DFT results

Experimentally, unstrained SrTiO3 (Pm-3m) has a volume of 11.91 Å³/atom (diffraction). With PET-OMat-S (machine-learned potential), we obtain for cubic SrTiO3 (Pm-3m) (+2% biaxial strain in the (110) plane) a cell volume per atom of 12.6 A^3/atom.
Calculations on CsS₂ (I4/mmm, no. 139) with PET-OMAD-S (machine-learned potential) yield a cell volume per atom of 33.4 A^3/atom.